- TiRu2Al [Fm-3m], on the lattice of TiNi2Al: optB88-vdW DOS near EF (about ±0.2 eV) 0.810 states/eV per atom, mean carrier speed at the Fermi energy 3.671 10⁵ m/s
- MgAgAs-type NiLuSb: GGA-PBEsol (remark: without LO-TO splitting) highest Γ-point phonon frequency 196 cm^-1
- hcp Pb [P6₃/mmc, no. 194]: GGA-PBEsol average volume per atom 29.8 A^3/atom [observed: volume = 29.31 Å³/atom (diffraction)]
- rocksalt NbC [Fm3̄m, no. 225]: r²SCAN DOS near EF (about ±0.2 eV) 0.354 states/eV per atom, mean carrier speed at the Fermi energy 8.416 10⁵ m/s, Drude ħω_p (rms average over x, y and z) 7.665 eV, product of resistivity and electron mean free path, averaged over directions 7.147 10⁻¹⁶ Ω m²
- tetragonal TaTiB₂ [P4/mmm, no. 123], fixed TiTaC₂ cell: GGA-PBE DOS near EF (about ±0.2 eV) 0.298 states/eV per atom, mean carrier speed at the Fermi energy 7.635 10⁵ m/s
- α-AlF₃ [R3̄c, no. 167]: GGA-PBEsol crystal density 3.158 g/cm^3, average nearest-neighbor distance 1.808 Å, lattice constant a 4.945 Å, c-axis lattice parameter 12.51 Å, mean Al-site bond distance (CN = 6) 1.808 Å [observed: density = 3.1 g/cm³ (trigonal), a = 4.931, c = 12.446 Å (diffraction)]
- calcite-type GaBO₃: GGA-PBEsol electron effective mass m* 0.58 mₑ
- rhombohedral HfSiC₂ [R3m, no. 160], -1% axial strain in the [0001] direction: r²SCAN average volume per atom 13.0 A^3/atom
- Hf3TaB8 [P6/mmm]: PET-OMAD-S (machine-learned potential) G_Hill 205.7 GPa, VRH Young's modulus 475.8 GPa, C11 541.2 GPa, C12 49.64 GPa, C13 140.4 GPa, C33 347.5 GPa
- zinc-blende AlP [F-43m], +2.4% shear strain between [110] and [001]: HSE computed VBM–CBM gap 2.18 eV [observed: unstrained AlP (F-43m): band gap = 2.43 eV]
- C15 W₂Hf [Fd3̄m, no. 227]: GGA-PBEsol DOS near EF (about ±0.2 eV) 0.436 states/eV per atom, Drude ħω_p (rms average over x, y and z) 4.736 eV, product of resistivity and electron mean free path, averaged over directions 14.63 10⁻¹⁶ Ω m²
- C1b AgMgAs: GGA-PBEsol formation energy per atom -0.23 eV/atom
- rhombohedral TaSiB₂ [R3̄m, no. 166]: GGA-PBE DOS near EF (about ±0.2 eV) 0.505 states/eV per atom, mean carrier speed at the Fermi energy 5.581 10⁵ m/s
- marcasite-type OsP₂: GGA-PBE electron effective mass m* 0.84 mₑ
- rutile GeO₂, (001) plane strained biaxially by +1.5%, remaining dimensions unchanged: optB86b-vdW computed VBM–CBM gap 1.18 eV [observed: unstrained GeO2 (rutile, P42/mnm): band gap = 4.68 eV (10 K, optical absorption)]
- Ca3NSb [Pm-3m], -0.8% uniaxial strain along [001]: GGA-PBEsol longitudinal sound speed in the polycrystalline material 5.940 km s⁻¹, shear sound speed (polycrystalline) 3.746 km s⁻¹, Debye temperature from elastic constants 437.7 K
- zincblende ZnSe, +2% strain along the [001] axis, no transverse cell relaxation: GGA-PBEsol average nearest-neighbor distance 2.458 Å, minimum first-shell distance around Zn 2.458 Å, maximum first-shell Zn–neighbour separation r_max 2.458 Å
- CuAu-ordered GaP₀.₅As₀.₅ [P4̄m2, no. 115], (001) biaxial strain, ε = -2%: PET-OMAD-S (machine-learned potential) average volume per atom 20.9 A^3/atom
- Heusler AlPd₂Ti [Fm3̄m, no. 225]: GGA-PBEsol (remark: without LO-TO splitting) highest Γ-point phonon frequency 273 cm^-1
- cubic ordered In₀.₂₅Al₀.₇₅Sb [P4̄3m, no. 215]: GGA-PBEsol (remark: without LO-TO splitting) highest Γ-point phonon frequency 320 cm^-1
- c-BAs, (001) biaxial strain, ε = -3%: GGA-PBEsol computed Eg (direct) 3.053 eV [observed: unstrained BAs (F-43m): smallest direct gap = 4.12 eV (298 K, ellipsometry)]
- zincblende ZnTe, (001) biaxial strain, ε = +3%: r²SCAN average volume per atom 29.1 A^3/atom [observed: unstrained ZnTe (F-43m): volume = 28.22 Å³/atom (diffraction)]
- orthorhombic W₃Ta [Cmmm, no. 65]: GGA-PBEsol bulk modulus K 294 GPa
- orthorhombic ordered Si₀.₅Sn₀.₅ [Imm2, no. 44]: PET-OMAD-S (machine-learned potential) Debye temperature from elastic constants 255.8 K
- BaMg2Sb2 [P-3m1]: GGA-PBEsol formation energy per atom -0.78 eV/atom
- α-Mg₃Sb₂, -1.5% axial strain in the [112̄0] direction: r²SCAN average volume per atom 26.0 A^3/atom [observed: unstrained Mg3Sb2 (P-3m1): volume = 26.18 Å³/atom (diffraction)]
- rhombohedral Y₂C [R3̄m, no. 166], -3% axial strain in the [0001] direction: PET-OMat-S (machine-learned potential) average volume per atom 22.4 A^3/atom [observed: unstrained Y2C (R-3m): volume = 22.71 Å³/atom (diffraction)]
- ε-TiH2 [I4/mmm], at 2.5 GPa: GGA-PBEsol DOS near EF (about ±0.2 eV) 0.356 states/eV per atom, mean carrier speed at the Fermi energy 2.619 10⁵ m/s, Drude ħω_p (rms average over x, y and z) 3.233 eV, basal-plane Drude plasma energy ħω_p 3.155 eV, c-axis unscreened plasma energy 3.384 eV, product of resistivity and electron mean free path, averaged over directions 15.11 10⁻¹⁶ Ω m²
- AlN [F-43m]: GGA-PBEsol crystal density 3.245 g/cm^3, average nearest-neighbor distance 1.896 Å, lattice constant a 4.378 Å, mean N-site bond distance (CN = 4) 1.896 Å [observed: a = 4.35 Å (zincblende); AlN (wurtzite, P63mc): density = 3.2 g/cm³ (technical-grade ceramic, approximate guide value)]
- zinc-blende BP [F-43m], -2.4% biaxial strain in the (001) plane: DFT-LDA harmonic average of the effective mass of holes over crystal directions 0.277 mₑ
- wurtzite InN [P63mc], at 15 GPa: GGA-PBEsol average volume per atom 14.1 A^3/atom [observed: InN (P63mc) at ambient pressure: volume = 15.39 Å³/atom (diffraction)]
- orthorhombic BN [Fmm2, no. 42], (010) biaxial strain, ε = -1%: GFN1-xTB (tight binding) average volume per atom 9.1 A^3/atom [observed: unstrained BN (F-43m): volume = 5.91 Å³/atom (diffraction)]